Li6CoCl8 [Fm-3m] / PET-OMat-S (machine-learned potential) / volume 18.2 Å³ per atom [lab value: volume = 17.99 Å³/atom (diffraction)]
TiZr2HfO8 [Pm, #6], +0.5% uniaxial strain along [001] / LDA / volume 19.4 Å³ per atom
SrMnPbBi [I4/mmm] / PBEsol (remark: not the ground state) / volume 28.5 Å³ per atom
Al3B5As8 [P3m1, #156] / r²SCAN+D3(BJ) / volume 16.8 Å³ per atom
germanium (Ge), at 8 GPa / PBEsol / volume 20.8 Å³ per atom [lab value: Ge (Fd-3m) at ambient pressure: volume = 22.64 Å³/atom (298 K, diffraction)]
barium hafnium sulfide (BaHfS3) [P3m1, #156] / PET-MAD-S 1.6 (machine-learned potential) / volume 25.2 Å³ per atom
CuAu-type InGaP2 / PBE+D3(BJ) / volume 22.9 Å³ per atom
Co3VN [Pm-3m, #221], +0.5% biaxial strain in the (001) plane / PET-OMat-S (machine-learned potential) / volume 10.7 Å³ per atom